{"formula": "tetragonal Al7NP6", "sg": "I-4m2, No. 119", "xc": "LDA", "remark": "doubtful", "electron band mass [m0]": 0.42}
{"formula": "delafossite AgAlO2", "sg": "R-3m, No. 166", "case": "biaxially strained by +0.8% in the (0001) plane", "measured": "unstrained AgAlO2 (3-layer polytype, R-3m): highest zone-centre phonon = 711 cm⁻¹ (powder, Raman)", "xc": "PBEsol", "remark": "without LO-TO splitting", "highest Γ-point phonon frequency [cm⁻¹]": 690}